Computed values

r2SCAN+rVV10 predicts that Zr$_{4}$Zn$_{2}$N (space group Fd$\bar{3}$m) has a volume of 17.0 A^3/atom.
LDA predicts that MgNi$_{2}$Sb (space group Fm$\bar{3}$m) has a volume of 13.7 A^3/atom. In experiments on it, the volume is 13.84 Å³/atom (diffraction).
r2SCAN+rVV10 gives CdGa$_{6}$Te$_{10}$ (space group C2) a volume of 31.5 A^3/atom.
r2SCAN gives Zr2N (space group I41/amd) a volume of 16.4 A^3/atom.
r2SCAN predicts that Fe$_{4}$AlSi$_{3}$ (space group R3) has a volume of 11.4 A^3/atom.
r2SCAN gives K$_{2}$ZnSnSe$_{4}$ (space group I$\bar{4}$2m) a volume of 27.5 A^3/atom.
r2SCAN gives Sc$_{2}$RuHg (space group Fm$\bar{3}$m) a volume of 18.6 A^3/atom.
r2SCAN gives Ba$_{2}$Hf$_{7}$O$_{16}$ (space group R$\bar{3}$) a volume of 12.9 A^3/atom.
r2SCAN gives Zr2MnFe3 (space group R-3m) a volume of 15.1 A^3/atom.
r2SCAN predicts that Zr$_{16}$BeBC$_{8}$O$_{6}$ (space group P2/m) (ISPIN = 1) has a volume of 12.9 A^3/atom.
r2SCANh gives Zn16Se15S (space group Cm) a volume of 22.5 A^3/atom.
r2SCAN predicts that Ni$_{6}$Pt$_{5}$ (space group P1) (ISPIN = 1) has a volume of 12.8 A^3/atom.
r2SCAN predicts that Cu2CdIn2Se5 (space group C2221) has a volume of 25.4 A^3/atom.
r2SCAN+rVV10 gives SrRuB (space group P4/nmm) a volume of 23.5 A^3/atom.
r2SCAN+rVV10 gives Ag8Cd4Sn3ReSe12S4 (space group Cm, #8) a volume of 26.2 A^3/atom.
PBEsol gives ordered Hf$_{1.5}$Zr$_{0.5}$N (space group C2/m) a volume of 15.4 A^3/atom.
r2SCAN gives NaCl-type thorium monophosphide a volume of 25.2 A^3/atom. When ThP (Fm-3m) is measured, the volume is 24.69 Å³/atom (diffraction).
r2SCAN+U gives ordered Ba$_{0.5}$Sr$_{0.5}$Fe$_{2}$O$_{4}$ (space group P$\bar{3}$1m) a volume of 14.9 A^3/atom. In experiments on it, the volume is 14.62 Å³/atom (diffraction).
r2SCAN+rVV10 gives Sr$_{2}$Ga$_{7}$Ge (space group P4mm) a volume of 20.9 A^3/atom.
PBEsol predicts that Y$_{2}$SbS (space group Pnma) has a volume of 25.3 A^3/atom.
r2SCAN predicts that lead molybdenum sulfide Chevrel phase has a volume of 19.3 A^3/atom. As measured, it has a volume of 18.63 Å³/atom (diffraction).
r2SCAN gives Sr3B2S6 (space group C2/c) a volume of 23.4 A^3/atom. When Sr3B2S6 (C2/c) is measured, the volume is 23.05 Å³/atom (diffraction).
r2SCAN predicts that CoIr$_{4}$ (space group R$\bar{3}$m) has a volume of 13.7 A^3/atom.
r2SCAN+rVV10 predicts that AuAsI (space group Cmcm) has a volume of 29.1 A^3/atom.